Computed values

Within HSE06, BaLa2O4 in Cmcm, no. 63 is found to have a computed band gap of 3.9 eV.
Within LAK, chalcopyrite cadmium germanium diarsenide (at 2 GPa) is found to have a computed band gap of 0.3 eV. Experimentally, CdGeAs2 (I-42d) at ambient pressure has a band gap of 0.57 eV.
tetragonal calcium titanium trioxide (uniaxial [110] strain of -1.5%) was studied in GW (G0W0@HSE06), where its computed band gap equals 4.4 eV. Measurements on unstrained CaTiO3 (orthorhombic, Pnma) find a band gap of 3.6 eV.
Within HSE06, Zn3Al2S5Se in R3, no. 146 ((0001) biaxial strain, ε = +1%) is found to have a computed band gap of 3.3 eV.
LiScTiCoCu2Al3 in Pm was studied in PBEsol, where its computed band gap equals 0.0 eV.
Within LDA (VWN), Mn7Ge in Fm-3m, no. 225 is found to have a computed band gap of 0.0 eV.
Within WC, TaAg6Sb in P4/mmm, no. 123 is found to have a computed band gap of 0.0 eV.
Within PBEsol, LuAgMo2O8 in P-3m1, no. 164 (at 10 GPa) is found to have a computed band gap of 2.5 eV. In experiments on LuAgMo2O8 (scheelite-type, I41/a) at ambient pressure, the band gap is 3.08 eV.